triclinic C$_{20}$H$_{20}$N$_{4}$O$_{6}$S$_{2}$ (P-1) by r2SCAN with spin–orbit coupling => valence-band spin splitting 0.00 meV, valence-band linear Rashba/Dresselhaus spin-splitting coefficient 0.00 eV Å, conduction-electron spin splitting 0.00 meV, spin-splitting coefficient α for conduction electrons 0.00 eV Å
tetragonal Hf$_{2}$ZrIr (P4/mmm) by r2SCAN meta-GGA => imaginary part of the interband dielectric function at 0.5 eV 80, imaginary part of the interband dielectric function at 0.75 eV 53, imaginary part of the interband dielectric function at 1 eV 41, imaginary part of the interband dielectric function at 1.25 eV 28, imaginary part of the interband dielectric function at 1.5 eV 26, imaginary part of the interband dielectric function at 2 eV 23
SrZnIn3 (Cmcm) by r2SCAN meta-GGA => atomic volume 26.0 Å^3/atom
V14WAl (Cmmm) by r2SCAN meta-GGA => electric field gradient (EFG) V$_{zz}$ at tungsten nuclei 14.6 ×10²¹ V/m², W quadrupolar asymmetry parameter η$_{Q}$ 0.45, electric field gradient (EFG) V$_{zz}$ at aluminum nuclei -0.47 ×10²¹ V/m², Al quadrupolar asymmetry parameter η$_{Q}$ 0.01, magnitude of the Al quadrupole coupling constant 1.68 MHz, maximum aluminum nuclear quadrupole resonance (NQR) frequency 0.505 MHz
hexagonal CsPb(CO$_{3}$)F (P-6m2) by r2SCAN shifted to the HSE06 gap with spin–orbit coupling => direct absorption onset at α = 1 μm⁻¹ 4.01 eV, computed absorption onset relative to the band gap 0.01 eV, direct absorption onset at α = 10 μm⁻¹ 4.32 eV, linear absorption coefficient (direct transitions, 589 nm) 0.00 per μm, maximum theoretical PV efficiency for a 0.5-micrometer-thick absorber (direct absorption only) 0.0 %
cubic Cs$_{2}$AgAmBr$_{6}$ (Fm-3m) by r2SCAN+rVV10 => formation energy -1.69 eV/atom
LaZn3Ga (I4mm) by r2SCAN meta-GGA => imaginary part of the interband dielectric function at 3 eV 12, imaginary part of the interband dielectric function at 5 eV 8.7
triclinic Rb$_{4}$B$_{9}$Se$_{9}$ (P-1) by r2SCAN meta-GGA => atomic volume 25.4 Å^3/atom; vs observed: volume = 24.84 Å³/atom (diffraction)
monoclinic La$_{4}$Ir$_{3}$ (C2/m) by r2SCAN meta-GGA => La 5d PDOS per atom integrated over occupied states 2.1, barycentre of the filled part of the La 5d band referenced to the Fermi energy -2.44 eV, La 4f PDOS per atom integrated over occupied states 0.2, barycentre of the filled part of the La 4f band referenced to the Fermi energy -2.26 eV, Ir 5d PDOS per atom integrated over occupied states 8.0, barycentre of the filled part of the Ir 5d band referenced to the Fermi energy -2.57 eV
KTiBr4 (P-1) by r2SCAN+U+rVV10 shifted to the HSE06 gap => direct absorption onset at α = 1 μm⁻¹ 3.63 eV, computed absorption onset relative to the band gap 0.77 eV, direct absorption onset at α = 10 μm⁻¹ 3.74 eV, linear absorption coefficient (direct transitions, 589 nm) 0.00 per μm, maximum theoretical PV efficiency for a 0.5-micrometer-thick absorber (direct absorption only) 2.6 %
hexagonal Gd$_{2}$Mn$_{3}$Cu$_{9}$P$_{7}$ (P-6) by r2SCAN meta-GGA => solar absorptance of an opaque sample 51 %, fraction of daylight transmitted by a 10-nm-thick film 23 %, width of the hyperbolic region 0.00 eV, avg. Im ε$_{inter}$ for λ from 800 to 2500 nm 17
hexagonal Hf$_{6}$RhBi$_{2}$ (P-62m) by r2SCAN meta-GGA => bulk resistivity times mean free path along the axis where the product is largest 60.6 ×10⁻¹⁶ Ω m²